- Cs2Zn3S4 (Ibam): DFT-HSE06 calculated least direct gap 3.98 eV
- Y2MgSe4 (Fd-3m): DFT-r2SCAN calculated least direct gap 1.81 eV
- C2N2 (Pbca): DFT-HSE06 calculated least direct gap 5.92 eV
- Ce2ThO6 (Immm): DFT-HSE06 calculated least direct gap 3.55 eV
- Na2RuONBr5 (Pnma): DFT-HSE06 calculated least direct gap 3.11 eV
- CdZn4Te4S (Imm2): DFT-HSE06 calculated least direct gap 2.02 eV
- MgZnSn2As4 (I-4): DFT-HSE06 calculated least direct gap 0.92 eV, calculated band gap with spin-orbit coupling 0.82 eV
- Tb(SeO3)Cl (Pnma): DFT-HSE06 (remark: 4f levels left out) calculated least direct gap 6.05 eV
- Rb3NaRu2O8 (P-3m1): r2SCANh calculated least direct gap 2.33 eV, density 4.04 g/cm³, energy above competing phases 1 meV/atom
- ordered Ge0.75Si0.25 (P-4m2): r2SCAN+rVV10 calculated least direct gap 0.83 eV
- strontium germanate (SrGeO3) (P-1): DFT-HSE06 calculated least direct gap 5.29 eV, calculated band gap with spin-orbit coupling 5.29 eV, density 4.55 g/cm³, energy above competing phases -56 meV/atom; vs observed: density = 4.47 g/cm³ (triclinic, direct density measurement); SrGeO3 (cubic perovskite, Pm-3m): smallest direct gap = 3.5 eV, band gap = 2.7 eV
- ordered Sc0.5Al0.5N (Pmc21): DFT-HSE06 calculated least direct gap 4.27 eV
- MgBe2Se3 (Cc): DFT-HSE06 calculated least direct gap 3.84 eV, calculated band gap with spin-orbit coupling 3.41 eV
- potassium ditellurite (K2Te2O5) (C2/c): DFT-HSE06 calculated least direct gap 3.76 eV, calculated band gap with spin-orbit coupling 3.58 eV
- InGa2N3 (Cmc21): DFT-HSE06 calculated least direct gap 2.19 eV, calculated band gap with spin-orbit coupling 2.19 eV, density 6.52 g/cm³, energy above competing phases 38 meV/atom
- C2SO4F4 (P21/c): DFT-HSE06 calculated least direct gap 8.50 eV
- RbTlSe3 (Cmc21): DFT-HSE06 calculated least direct gap 1.29 eV, calculated band gap with spin-orbit coupling 1.25 eV
- θ-alumina (C2/m): DFT-r2SCAN calculated least direct gap 5.85 eV; vs observed: Al2O3 (sapphire, R-3c): band gap = 9.0 eV
- LiGeSbSe3 (P3m1): r2SCAN+rVV10 calculated least direct gap 0.80 eV
- CdPd3S4 (P42/m): DFT-HSE06 calculated least direct gap 1.11 eV, calculated band gap with spin-orbit coupling 0.43 eV
- LiGaGe-type lithium zinc antimonide: DFT-HSE06 calculated least direct gap 0.94 eV, density 5.26 g/cm³, energy above competing phases -47 meV/atom; vs observed: density = 5.222 g/cm³ (GaGeLi type)
- La2OSe2 (P21/c): DFT-HSE06 calculated least direct gap 3.02 eV, calculated band gap with spin-orbit coupling 2.90 eV, density 6.10 g/cm³, energy above competing phases -1 meV/atom
- MgInBr3 (Pnma): DFT-HSE06 calculated least direct gap 3.02 eV, calculated band gap with spin-orbit coupling 2.62 eV
- TlIn5S6 (P21/m): DFT-HSE06 calculated least direct gap 1.83 eV